First-principles data

Zr2O3 (Pnma); r²SCAN+rVV10; average volume per atom 11 Å^3/atom
Zr2Co2SnTe (R3m), (0001) surface, no spin; r²SCAN+rVV10 (remark: may be polar); surface energy 1.8 J/m2
Rh2MoO6 (P4_2/mnm); r²SCANh; theoretical smallest direct gap 0.51 eV; density 6.91 g/cm³; decomposition energy ΔEd (compound minus competing phases) -8 meV per atom
MgBeTi2V2O8 (P2_1); r²SCAN+U; net spin moment 0.0 μB/atom
NaZnSnSb (P2_12_12_1); r2SCAN; net spin moment 0.0 μB/atom
Cs5SnBi2P (P2_1/c); r²SCAN+rVV10; largest principal value of the r2SCAN BTE lattice thermal conductivity tensor at 300 K 0.37 W/mK
MgNiO2 (P4/mmm), temperature: 300, grain: 20; r²SCAN+U; four-phonon contribution to the total scattering rate of heat-carrying phonons at 300 K (BTE, r2SCAN+U) 7.2 %; r2SCAN+U BTE phonon MFP at 50% thermal conductivity accumulation at 300 K 288.3 nm
Li2Ni3Co3TiO9(10-10) surface (P31m); r2SCAN; surface energy 1.4 J/m2
LiLa2O2(AsO4) (P-1), temperature: 300; r2SCAN; largest principal value of the r2SCAN BTE lattice thermal conductivity tensor at 300 K 5.77 W/mK; mean κ_lat at 300 K with no phonon–isotope scattering (r2SCAN phonon BTE) 4.67 W/mK; Γ_4ph/Γ_total of heat-carrying phonons at 300 K (r2SCAN, BTE) 4.9 %; phonon mean free path at which the normalized cumulative κL reaches 0.5 (BTE with r2SCAN, T = 300 K) 31.8 nm; lattice thermal conductivity κa at 300 K from r2SCAN BTE calculations 5.47 W/mK; κ_lat,b (300 K, BTE, r2SCAN) 5.44 W/mK
Hf3B4Se (P-6m2); r2SCAN; theoretical E_gap 0.0 eV
TaNiGa (F-43m), temperature: 300; r2SCAN; largest principal value of the r2SCAN BTE lattice thermal conductivity tensor at 300 K 27.50 W/mK; mean κ_lat at 300 K with no phonon–isotope scattering (r2SCAN phonon BTE) 27.97 W/mK; Γ_4ph/Γ_total of heat-carrying phonons at 300 K (r2SCAN, BTE) 3.9 %; phonon mean free path at which the normalized cumulative κL reaches 0.5 (BTE with r2SCAN, T = 300 K) 161.6 nm; lattice thermal conductivity κa at 300 K from r2SCAN BTE calculations 27.50 W/mK; κ_lat,b (300 K, BTE, r2SCAN) 27.50 W/mK
CsAlSb4 (Pnma); r²SCAN+rVV10; net spin moment 0.0 μB/atom
HfTiC2 (R-3m); r2SCAN; G-modulus 189 GPa; modulus of elasticity 453 GPa
PtGeTe(111) surface (P2_13); r²SCAN+rVV10 (remark: may be polar); surface energy 1.3 J/m2
BaTe2O6 (Cmcm), start: r²SCAN; G₀W₀@r²SCAN; lowest direct Eg^QP (G0W0 from r2SCAN) 4.51 eV; direct QP gap minus fundamental QP gap (G_0W_0 from r2SCAN) 0.41 eV
CaAlSi4 (R-3m); r²SCAN, for the best-conducting or the mean polarisation; interband onset energy (interband ε₂ = 1, best-conducting or average polarisation) 1.37 eV
luzonite Ga3AlAs4(110) surface (P-43m); r2SCAN; surface energy 0.8 J/m2
chalcopyrite ZnSiN2, carriers: holes; PBEsol, with the gap widened to HSE06's; electronic part of the relative permittivity after widening the bandgap to that of HSE06 4.7; static relative permittivity εr with the bandgap opened to match HSE06 9.2
MgAuGa (Pnma); r2SCAN; compression modulus 88 GPa
K2BeSe2 (Ibam), bands: hse06, direction: fastest, kelvin: 300, field: 100, length: 50; ensemble Monte Carlo (on r²SCAN's valleys corrected by HSE06); electron vd,max 1.20 10⁷ cm/s; field required for 90% of maximum electron velocity 110 kV/cm; field Ep at the maximum of the electron velocity-field characteristic 140 kV/cm; percentage fall in electron velocity from its maximum on doubling the field 35 %; electron drift velocity under an applied field of 100 kV/cm 0.99 10⁷ cm/s; average energy per electron in an electric field of 100 kV/cm 0.089 eV
LiTiO2 (I4_1/amd); r2SCAN (remark: the magnetic order is undecided); maximum local magnetic moment 0.29 Bohr magnetons; μ_0M_s 0.00 T; absolute DOS spin polarization at EF 0.00 %; energy gain of the FM state over the most stable alternative spin configuration -5 meV per magnetic atom
Si11As6H6F4 (P3); TASK; theoretical offset of the lowest direct gap above the band gap from the TASK meta-GGA 0.08 eV
C11b MoGe2; PBEsol; net spin moment 0.0 μB/atom
LaMo3O6 (P-1), temperature: 900, bands: hse06, carriers: electrons, doping: 19; phonons at Γ and the response to a field (r²SCAN); AMSET input static dielectric constant ε0 16.5; effective POP energy 44 meV
hexagonal ZnS; r²SCAN+rVV10; G-modulus 35 GPa; modulus of elasticity 91 GPa; vs measured: shear modulus = 33.3 GPa (single crystal), Young's modulus = 87.3 GPa (single crystal)
SrZn2F6 (P-31m); DD-r²SCANH with spin-orbit coupling; theoretical E_gap 10.8 eV
rutile GeO2 (P42/mnm), bands: hse06, direction: fastest, kelvin: 300, field: 100, length: 50; ensemble Monte Carlo (on r²SCAN's valleys corrected by HSE06); electron vd,max 2.83 10⁷ cm/s; field required for 90% of maximum electron velocity 350 kV/cm; field Ep at the maximum of the electron velocity-field characteristic 510 kV/cm; percentage fall in electron velocity from its maximum on doubling the field 30 %; electron drift velocity under an applied field of 100 kV/cm 1.62 10⁷ cm/s; average energy per electron in an electric field of 100 kV/cm 0.064 eV
TiSnO3 (R3m); HSE06; HSE06 hole DOS mass 2.31 m_0; valence band complexity factor Nv*K* from HSE06 6.5; smallest principal hole effective mass (HSE06) 0.61 m_0; largest principal hole effective mass (HSE06) 0.79 m_0; minimum vertical separation between the two highest valence bands near the VBM (HSE06) 2.69 eV; assured hole Fermi surface complexity factor (HSE06) 6.5
Na2BiTi2TaO3F12 (Cc); r²SCANh; net spin moment 0.0 μB/atom
BaLa4Ti4O15 (P-3); r2SCAN; G-modulus 69 GPa; modulus of elasticity 179 GPa
Sr7Ga4Al6Ge36 (P23); r2SCAN; average volume per atom 23 Å^3/atom
NbW2GeSi5(103) surface (I4mm); r2SCAN; surface energy 2.1 J/m2